Simulation summary

compound, symmetry, case, expt., functional, remark, result
CoNi2Cu, P4mm, "-3% biaxial strain in the (001) plane, other dimensions held", -, MACE-MPA-0 (machine-learned potential), -, "energy relative to the unstrained cell 28.53 meV/atom; mean in-plane stress, positive in tension -15.00 GPa"
ZrSiC2, P63mc, -3% biaxial strain in the (0001) plane, -, PET-OMAD-S (machine-learned potential), -, "energy relative to the unstrained cell 22.36 meV/atom; mean in-plane stress, positive in tension -9.707 GPa"
CaTiO3, P4mm, on the lattice of PbTiO3, -, GLLB-SC, doubtful, mean electron effective mass 0.89 m_e
vesignieite BaH₂Cu₃V₂O₁₀, C2/m, +1% isotropic strain within the (010) plane, unstrained BaH2Cu3V2O10 (C2/m): volume 11.64 Å³/atom (diffraction), PBE, -, volume 12 Å³/atom
SnSSe, P-3m1, -0.8% isotropic strain within the (0001) plane, "SnSSe (alloy, P-3m1): band gap 1.59 eV (nanostructure, diffuse reflectance)", vdW-DF-cx, -, calculated band gap 0.7 eV
WMoSe₂Te₂, P-6m2, "+1% equibiaxial strain in (0001), other strain components zero", -, MACE-MPA-0+D3(BJ) (machine-learned potential), -, "energy relative to the unstrained cell 2.446 meV/atom; mean in-plane stress, positive in tension 1.734 GPa"
BaCaTi₂O₆, Fm-3m, -, -, MACE-MPA-0+D3(BJ) (machine-learned potential), -, shear modulus (Hill average) 112.1 GPa; Young's modulus (Hill average) 280.1 GPa; elastic constant C11 327.4 GPa; elastic constant C12 115.5 GPa; elastic constant C44 116.5 GPa; Poisson's ratio (Hill average) 0.249
LiZnP, F-43m, -, -, PBE, -, lowest optical phonon at the zone centre (negative if imaginary) 225.6 cm⁻¹; mean electronic relative permittivity 9.998; long-wavelength refractive index (mean over directions) 3.162; birefringence (extraordinary less ordinary index) 0.000
HfPtS₄, P2/m, -, -, optB86b-vdW, -, calculated smallest direct gap 0.906 eV
InWAs3, R-3c, on the lattice of LaWAs3, -, PBEsol, -, density of states within about 0.2 eV of the Fermi level 0.634 states/eV per atom
CdZn₂, P6/mmm, -, -, PET-OMAD-S (machine-learned potential), -, formation energy 0.1 eV/atom
SiO₂, C2, -, SiO2 (phase not stated): band gap 9.0 eV (300 K), LDA, -, calculated band gap 5.7 eV